Calculated properties

With PET-OMAD-S (machine-learned potential), we obtain for ordered Ga0.4Al0.6N [R3m] a volume of 10.8 Å³ per atom. Experiment gives unstrained AlSb (F-43m) a volume of 28.86 Å³/atom (diffraction). Calculations on aluminium antimonide (-2% biaxial strain in the (111) plane) with DFT (r2SCAN) yield a volume of 28.7 Å³ per atom. With HISS, we obtain for RhV [Cmmm] (+3% biaxial strain in the (100) plane) a calculated energy band gap of 0.00 eV. Calculations on Mo2LaB2N [I4/mmm] with DFT (PBEsol) yield a DOS within ~0.2 eV of EF of 0.341 states/eV per atom, a directionally averaged bare plasma frequency of 5.358 eV, an ωp (basal plane) of 5.584 eV, a Drude plasma frequency for light polarized along c of 4.874 eV, a directionally averaged resistivity–mean free path product of 11.72 10⁻¹⁶ Ω m² and a (ρλ)_ab of 11.53 10⁻¹⁶ Ω m². With DFT (PBEsol), we obtain for RaLi4Sb2 [R-3m] (remark: without LO-TO splitting) a highest Γ-point phonon frequency of 364 1/cm. With r²SCAN+D3(BJ), we obtain for yttrium oxide iodide [Pmmn] a formation energy per atom of -3.08 eV/atom. Calculations on LaMgGe2 [P4/mmm] with DFT (r2SCAN) yield a volume of 23.0 Å³ per atom. With DFT (PBEsol), we obtain for Co2IrGeSi2 [P4mm] a volume of 11.8 Å³ per atom.